Calculated properties

r2SCAN+SOC gives a neutral W-on-Rh antisite (site 1 of 2) in MgWRh6 (space group P4/mmm) (32-atom cell, from the pure elements) (remark: doubtful: it includes the strain energy of another functional's geometry) a formation energy of 0.73 eV. r2SCAN gives a (10$\bar{1}$0) slab of Pd$_5$Sn (space group R32, #155) (slab thickness = 8.3 Å) a surface energy of 1.60 J/m^2. PET-OMAD-S (machine-learned potential) gives the (10-10) surface of Tl2ZrF6 (space group P-3m1) (21.0 Å film) a surface energy of 0.12 J/m^2. RS-DDH predicts that S-site Bi in stannite Ag$_2$CdSnS$_4$ (1 of 16 replaced) (remark: doubtful) has a total spin magnetic moment of the cell of 0.000 μB and a highest spin moment of any atom of 0.000 μB. optB88-vdW gives Cu-site Au (site 4 of 4) in Mo$_3$Cu$_4$Al$_4$ (space group Cm, #8) (1 of 12 replaced) a DOS within ~0.4 eV of E$_F$ of 0.539 states/eV per atom. optB88-vdW predicts that Ba$_4$Bi$_2$O (space group P2$_1$/m, #11) has a calculated max. energy gap near E$_F$ of 0.512 eV and a calculated E$_{LUMO}$ − E$_{HOMO}$ of 0.512 eV. HSE06+D3 gives a 2D sheet of PtSe$_2$ (space group R$\bar{3}$m, #166) (1L) a calculated E$_g$ of 1.98 eV. Experiment gives PtSe2 (layered 1T, P-3m1) a band gap of 0.6 eV (few layers, 2 layers, scanning tunneling spectroscopy). LAK gives Si-site vanadium in zinc-blende SiC (x_V = 6.25%) a total spin magnetic moment of the cell of 1 μB and a highest spin moment of any atom of 0.999 μB. r2SCAN gives rock-salt TaC (space group Fm-3m) a DOS within ~0.4 eV of E$_F$ of 0.296 states/eV per atom. vdW-DF gives a (001) slab of Ni$_4$ZnO$_5$ (space group Immm, #71) (slab thickness = 21.9 Å) (remark: not the ground state) a vacuum work function of 4.64 eV. HSE06 predicts that a neutral Ga-on-Al antisite in Ca2GaAl (space group Cmcm) (32-atom cell, from the pure elements) (remark: doubtful: it includes the strain energy of another functional's geometry) has a formation energy of -0.20 eV. r2SCAN gives the (11-20) surface of PdAuBi6 (space group R-3) (3.5 Å film) (remark: doubtful) a DOS within ~0.2 eV of E$_F$ of 0.651 states/eV per atom. r2SCAN predicts that the (010) surface of Nb5TiC6 (space group C2/m) (14.1 Å film) has a DOS within ~0.2 eV of E$_F$ of 0.336 states/eV per atom. HSEsol predicts that Al-site Mg (next to 8 Al and 4 Rh) in Rh$_2$Al$_5$ (space group P6$_3$/mmc, #194) (1 of 20 replaced) has a DOS within ~0.4 eV of E$_F$ of 0.183 states/eV per atom. PET-OMat-S+D3(BJ) (machine-learned potential) gives Mg$_2$WTeO$_8$ (space group P2, #3) an E$_{mix}$ (ref. MgWO$_4$ and MgTeO$_4$, both P2/c) of 0.074 meV per atom. r2SCAN gives Sc-site Sr in rhombohedral ScCuO$_2$ (1 of 7 replaced) an energy of substitution of 3.64 eV. r2SCAN gives Hf$_3$Ti$_2$VN$_6$ (space group P3m1, #156) an a-axis length of 3.096 Å and a lattice parameter c of 15.07 Å. PBEsol predicts that the In_Zn defect in stannite-type Cu₂ZnGeS₄ (1 of 5 replaced) has a calculated E$_{LUMO}$ − E$_{HOMO}$ of 0.000 eV. SOGGA11 gives Ir-site Pd in ScIr$_2$In (space group P4/mmm, #123) (1 of 16 replaced) (remark: doubtful: it includes the strain energy of another functional's geometry) an energy of substitution of -0.41 eV. EV93 predicts that a (110) slab of Cu$_2$SiS$_3$ (space group Cmc2$_1$, #36) (slab thickness = 16.3 Å) has a calculated E$_g$ of 1.47 eV. In experiments on bulk Cu2SiS3 (Cc), the band gap is 2.56 eV (powder). PBEsol predicts that a thin film exposing the (100) face of In$_2$Te (ca. 9 Å thick) has a DOS within ~0.2 eV of E$_F$ of 0.342 states/eV per atom. PBEsol gives Sc2AlP3 (space group C222) (remark: doubtful) a conduction-band effective mass of 2.34 m0. SevenNet-l3i5 (machine-learned potential) gives the (11-20) surface of IrCo2 (space group P-6m2) (5.2 Å film) (remark: not the ground state) a surface energy of 2.88 J/m^2. HISS gives a neutral O vacancy (6-fold site) in a sheet of H$_2$Cd$_2$O$_3$ (28-atom supercell) a calculated max. energy gap near E$_F$ of 1.286 eV and a calculated E$_{LUMO}$ − E$_{HOMO}$ of 1.286 eV.